First-principles data

Ba₂MgGa₄Al₃ (P4̄m2, tetragonal) | DFT-r2SCAN | free-carrier plasma frequency 3.69 eV | square root of the mean-square Fermi velocity 6.47 ×10⁵ m/s | interconnect figure of merit ρλ 25.3 ×10⁻¹⁶ Ω m² | smallest principal plasma frequency 2.23 eV | max. plasma freq. 4.23 eV | figure of merit ρλ along the optimal transport axis 20.2 ×10⁻¹⁶ Ω m²
HfTiC2 (R-3m) | DFT-r2SCAN (remark: metallic, and in good metals electrons carry most of the heat) | electronic thermal conductivity from the Wiedemann–Franz law at 300 K 53 W/m-K | bulk/shear modulus ratio 1.32 | longitudinal wave velocity 7.40 km/s | shear sound velocity 4.54 km/s | average speed of sound 5.01 km/s | Debye temperature 664 K | minimum phonon thermal conductivity 1.8 W/m-K
Sc₄Ni₂PdAg (R3̄m, rhombohedral) | DFT-r2SCAN | resistivity × MFP, worst axis 11.0 ×10⁻¹⁶ Ω m²
SrHfGe₂O₇ (C2, monoclinic) | DFT-r2SCAN | effective mass of holes at an angle of 5° to [101̄] 1.4 m0 | effective mass of holes at an angle of 18° to [101] 4.8 m0 | b-axis hole effective mass 10 m0
InSn₂Te₃ (P3̄m1, trigonal) | r2SCAN+rVV10 | DOS(E_F) (with SOC) 0.33 per eV per atom
Tl₂MoOF₅ (I4mm, tetragonal) | r2SCAN+U+rVV10 | local magnetic moment on Mo 0.46 μ_B | local magnetic moment on O -0.09 μ_B
Ca₆N₂Se₃ (R3̄c, rhombohedral) | r2SCAN shifted to the HSE06 gap | computed onset–gap separation (E_onset − E_gap) 0.52 eV | absorption threshold for vertical transitions at α = 10 μm⁻¹ 3.50 eV | direct optical absorption coefficient α at λ = 589 nm 0.00 per μm | ideal solar cell efficiency for a 0.5 μm thick absorber with direct absorption only 3.5 %
Nb₂Se₃ (P3m1, trigonal) | r2SCAN+rVV10 | computed VBM–CBM gap 0.0 eV [experimental value: Nb2Se3 (P21/m): band gap = 0 eV (a metal, no gap)]